NiCuAl (Cmcm), (001) surface, 3.8 Å film | LDA | work function 4.9 eV
Zn<sub>2</sub>NBr (Pna2<sub>1</sub>) | HISS+SOC | calculated bandgap energy 4.0 eV [experiment: band gap 3.28 eV]
Pb<sub>3</sub>Sn<sub>3</sub>S<sub>2</sub>Se<sub>4</sub>(10-10) (P-3m1), d<sub>slab</sub> = 3.6 Å | vdW-DF3-opt1 | calculated minimum direct energy gap 0.826 eV
Y4Sc3 (I4/mmm), (101) surface, 10.2 Å film | optPBE-vdW (remark: doubtful: it includes the strain energy of another functional's geometry) | surface energy per unit area 1.2 J m⁻²